Comparing methods with experiment: volume

KSnS2 (R-3m). Calculations give 26.62 Å³/atom with DFT (PBE), 25.5 Å³/atom with r2SCAN meta-GGA and 24.34 Å³/atom with DFT-LDA. Experiment gives 24.89 Å³/atom (diffraction).

Dy2Au2In (P4/mbm). Calculations give 23.12 Å³/atom with r2SCAN meta-GGA. Experiment gives 22.99 Å³/atom (diffraction).

Na2Sb2(C2O4)F6 (C2/c). Calculations give 13.37 Å³/atom with r²SCAN+rVV10 and 13.88 Å³/atom with r2SCAN meta-GGA. In the lab it is 13.81 Å³/atom (diffraction).

Er2Au2Sn (P42/mnm). Calculations give 22.53 Å³/atom with r2SCAN meta-GGA. Measurements give 22.39 Å³/atom (diffraction).

CsTb2Ag3Se5 (Cmcm). Calculations give 26.01 Å³/atom with r²SCAN+rVV10. Experiment gives 26.14 Å³/atom (diffraction).

Rb3SbSe3 (P213). Calculations give 38.32 Å³/atom with r2SCAN meta-GGA, 36.74 Å³/atom with r²SCAN+rVV10 and 36.94 Å³/atom with HSEsol. In the lab it is 37.37 Å³/atom (diffraction).

LiHo3Ge2O8F2 (C2/c). Calculations give 12.19 Å³/atom with HSE06 hybrid DFT and 12.11 Å³/atom with r2SCAN meta-GGA. Experiment gives 12.19 Å³/atom (diffraction).

C7H12O4 (C2). Calculations give 8.19 Å³/atom with r²SCAN+rVV10. Experiment gives 8.67 Å³/atom (173 K, diffraction).

Gd4C2Br3 (Pnma). Calculations give 23.31 Å³/atom with r2SCAN meta-GGA. Measurements give 22.88 Å³/atom (diffraction).

Nb2Se3 (P21/m). Calculations give 20.65 Å³/atom with r2SCAN meta-GGA, 20.14 Å³/atom with HSE06 hybrid DFT and 19.51 Å³/atom with DFT (PBEsol). In the lab it is 20.02 Å³/atom (diffraction).

HgMn(SeCN)4 (I-4). Calculations give 22.63 Å³/atom with r2SCAN meta-GGA. Measurements give 21.46 Å³/atom (295 K, diffraction).

Pr2B5 (C2/c). Calculations give 13.95 Å³/atom with r2SCAN meta-GGA. Measurements give 13.57 Å³/atom (diffraction).